Simulation summary

At the optB86b-vdW level, cubic HfAuCu$_{4}$ (F$\bar{4}$3m) shows a computed bandgap of 0.00 eV.

According to HISS+SOC, tetragonal HfTiRh$_{6}$ (P4/mmm) has a computed bandgap of 0.00 eV.

As measured, NbFeSb (F-43m) has a band gap of 0.51 eV (at an unstated temperature, from high-temperature transport measurements). According to HSE06, half-Heusler niobium iron antimonide has a computed bandgap of 1.28 eV.

In the lab, YVO4 (I41/amd) at ambient pressure shows a band gap of 3.8 eV. According to HSE06, tetragonal yttrium orthovanadate (YVO$_{4}$) (I4$_{1}$/amd) (at 6 GPa) has a computed bandgap of 4.50 eV.

According to WC, rhombohedral YCd (R$\bar{3}$m) has a computed bandgap of 0.00 eV.

As measured, unstrained RuB2 (Pmmn) has a band gap of 0 eV (a metal, no gap). At the LDA level, orthorhombic ruthenium diboride (-0.5% biaxial strain in the (010) plane) shows a computed bandgap of 0.00 eV.

According to GW (G0W0@PBEsol), monoclinic In$_{4}$Al$_{3}$P$_{6}$Sb (Cm) (+3% shear strain between [001] and [010]) has a computed bandgap of 1.65 eV.

According to HISS, orthorhombic La$_{2}$Pt$_{2}$Al (Immm) (on the lattice of La2Ni2Al) has a computed bandgap of 0.00 eV.

At the HSE06@PBE level, B2NP (P-4m2) (+2.4% biaxial strain in the (001) plane) shows a computed bandgap of 1.31 eV.

According to optB86b-vdW, tetragonal InAl$_{4}$Sb$_{5}$ (I$\bar{4}$m2) has a computed bandgap of 0.98 eV.

At the HSE06+D3(BJ) level, Ti2SSeTe2 (Pm, monoclinic) (in the Hf2SSeTe2 lattice) (remark: doubtful: the gap is so narrow that the bands may be crossed or inverted) shows a computed bandgap of 0.14 eV.

According to PBEsol, Zr4TaAl (Amm2) has a computed bandgap of 0.00 eV.

At the r2SCAN level, orthorhombic Ba$_{4}$SSe$_{3}$ (Pmmm) shows a computed bandgap of 2.40 eV.

At the PBEsol level, Y2B2O4SeS (Cm) shows a computed bandgap of 2.48 eV.

At the PBEsol level, Ca3SeC3 (P-6m2) (-2.25% uniaxial strain along [0001]) shows a computed bandgap of 1.09 eV.

At the r2SCAN+D3(BJ) level, AgCuTe4O10 (P-1) shows a computed bandgap of 0.39 eV.